Computed values

Formula, Symmetry, Case, lab value, Method, Remark, Result
LaCuNCl, R3m, at 1.5 GPa, -, PBE+D3, -, volume per atom 22.7 Å3/atom
TaVO5, "P21/m, monoclinic", -, TaVO5 (Pnma): volume = 16.19 Å³/atom (diffraction), r²SCAN, -, volume per atom 12.9 Å3/atom
TiNbVSi6, "P2, monoclinic", -, -, GGA-PBE, -, density of states within about 0.2 eV of the Fermi energy 0.304 states/eV per atom
Mg2HfNbO6, "P4/mmm, tetragonal", -, -, SevenNet-0 (machine-learned potential), -, lowest q = 0 optical phonon frequency ν_opt (minus sign if imaginary) -259.9 cm⁻¹
RbBiS2, "R-3m, rhombohedral", -, -, PBE+D3(BJ), doubtful: it includes the strain energy of another functional's geometry, ΔHf -0.92 eV atom⁻¹
CdHgSSe, "R3m, rhombohedral", -, -, PW91, -, volume per atom 28.4 Å3/atom
Mg2Ti3O8, "P63mc, hexagonal", -, -, GGA-PBE, doubtful, hole eff. mass (directional harmonic avg.) 3.754 m_0
LiRuIn2, "Fm-3m, cubic", "+4.5% equibiaxial strain in (110), other strain components zero", -, GGA-PBE, -, density of states within about 0.2 eV of the Fermi energy 0.583 states/eV per atom; mean Fermi speed 5.690 10⁵ m/s; elastic strain energy 44.96 meV per atom; half-trace of the in-plane stress tensor (compression negative) 7.790 GPa
AgCrSe2, R3m, -, "ordered moment = 2.58 μB (layered R3m, ordered Ag, for Cr, 1.5 K, neutron powder diffraction)", GGA-PBEsol, -, max. atomic spin moment ms 2.884 μB
Cu2InGaSe4, "I-4, tetragonal", uniaxial strain ∥ [001]: +3%, -, GGA-PBEsol, -, volume per atom 23.0 Å3/atom
Zn6S3SeTe2, "P3m1, trigonal", ε_biax = +0.8% in the (0001) plane, -, GGA-PBEsol, -, strain perpendicular to the (0001) plane -0.436 %
AgCuN, P63/mmc, -, -, GGA-PBEsol, -, theoretical band-gap energy 0.00 eV
FeSi-type RuGe, -, uniaxial strain ∥ [110]: -1%, -, PET-MAD-S 1.6 (machine-learned potential), -, elastic strain energy 0.626 meV per atom; applied uniaxial stress (σ > 0 for tension) -1.626 GPa
Mn2OSe, "P-4m2, tetragonal", "+2% equibiaxial strain in (001), other strain components zero", -, rVV10+U, -, max. atomic spin moment ms 4.358 μB
GeZr3O8, "Amm2, orthorhombic", -, -, rev-vdW-DF2+U, doubtful, hole eff. mass (directional harmonic avg.) 1.832 m_0
Fe7Ru, "P-6m2, hexagonal", at a pressure of 4 GPa, -, GGA-PBEsol, doubtful, volume per atom 10.2 Å3/atom
NiZnSn2, P-3m1, -2% biaxial strain in the (0001) plane, -, GGA-PBEsol, -, volume per atom 18.2 Å3/atom
HfGeO4, "Cmmm, orthorhombic", -, -, DFT-LDA, -, ΔHf -2.86 eV atom⁻¹
Ga2TeSe, -, two-dimensional crystal, -, r²SCAN, doubtful, conduction band minimum below the vacuum level 4.05 eV
Al2AsSb, "P-4m2, tetragonal", -, -, r²SCAN, -, theoretical minimum direct band gap 1.079 eV
SiO2, Pna21, -, "SiO2 (P42/mnm): optical gap = 8.75 eV (single crystal, 290 K, optical absorption threshold)", HSE, -, theoretical minimum direct band gap 7.446 eV
ZrVW, "Imma, orthorhombic", -, -, GGA-PBE, -, volume per atom 17.6 Å3/atom
CdSb2, "Pna21, orthorhombic", -, -, GGA-PBE, -, CBM effective mass 0.11 m_0
Zr2InC MAX phase, -, ε_biax = -1% in the (0001) plane, -, GGA-PBEsol, "doubtful: the average over energy may be far from the value at the Fermi level itself, and can even change the other way", density of states within about 0.2 eV of the Fermi energy 0.284 states/eV per atom